Calculated properties

Compound  Symmetry  Method  Remark  Result  observed
Mn16O31  Cm, monoclinic  r²SCAN+U  the magnetic order is undecided  maximum atomic magnetic moment μ_max 3.22 μB; saturation magnetisation μ_0M_s 1.06 T; FM stabilisation energy against the most favourable competing order -4 meV per magnetic atom  -
CsInF3  Fm-3m, cubic  r²SCAN+rVV10  -  theoretical density 5.01 g/cm3; formation energy ΔE_cp relative to the most competing phases 51 meV/atom; cohesive energy per atom 3.98 eV/atom  -
NpAs2  P4/nmm  r2SCAN meta-GGA  -  magnetization M 0.00 μB/atom  -
Fe4Co3Al  Im-3m, cubic  r2SCAN meta-GGA  -  average volume per atom 11.8 Å^3/atom  -
double perovskite Lu2NiMnO6  -  HSE06 hybrid DFT  -  E_g (HSE06) 3.15 eV  band gap = 1.56 eV (UV-visible absorption)
Co2NiBe2  I4/mmm  r2SCAN meta-GGA  -  average volume per atom 9.2 Å^3/atom  -
tantalum monoxide (TaO)  Pm-3m, cubic  r2SCAN meta-GGA  -  theoretical density 13.17 g/cm3; cohesive energy per atom 7.56 eV/atom; D(E_F) 0.266 per eV per atom  -
BaAg2SnS4  I222, orthorhombic  r²SCAN+rVV10  -  magnetization M 0.00 μB/atom  -